Calculated properties

In experiments on C20H14N2S6 (P21/c) at ambient pressure, the volume is 12.11 Å³/atom (271 K, diffraction). Calculations on C20H14N2S6 in P21/c (at p = 4.5 GPa) with r2SCAN+D3(BJ)-ATM (remark: doubtful: the cell isn't fully relaxed) yield an atomic volume of 9.8 Å³/atom.
Calculations on AlGeSb in P-3m1 with PBEsol yield an atomic volume of 27.5 Å³/atom.
Calculations on NiAg2Mn2O6 in R-3 with r2SCAN (remark: not the ground state) yield an atomic volume of 11.4 Å³/atom.
Calculations on Ti4Pd4Cu4Ga2AlIn in I-42m with SOGGA11 yield an atomic volume of 15.4 Å³/atom.
With r2SCAN+D3(BJ), we obtain for W2MoSe6 in P-6m2 (-0.75% biaxial strain in the (0001) plane) an atomic volume of 20.9 Å³/atom.
With MACE-MPA-0 (machine-learned potential), we obtain for NbW8 in I4/mmm an atomic volume of 16.2 Å³/atom.
With LDA, we obtain for Cr3Ni in Pm-3n (+1% biaxial strain parallel to (001)) an atomic volume of 10.8 Å³/atom.
In experiments on unstrained NiWO4 (P2/c), the volume is 10.65 Å³/atom (diffraction). Calculations on monoclinic nickel tungstate (+1% biaxial strain parallel to (010)) with r2SCAN yield an atomic volume of 10.8 Å³/atom.
With HSE06, we obtain for Cs3RbOI2 in Immm (-1% biaxial strain parallel to (001)) an atomic volume of 45.7 Å³/atom.
With HSE06, we obtain for MoMn2Al5 in I4/mmm (uniaxial [100] strain of -4.5%) an atomic volume of 14.6 Å³/atom.
With PBEsol, we obtain for Ta8Ru in I4/mmm (+1.5% biaxial strain parallel to (100)) an atomic volume of 17.3 Å³/atom.
Calculations on LaAu6Si2 in P4/mmm with r2SCAN yield an atomic volume of 18.7 Å³/atom.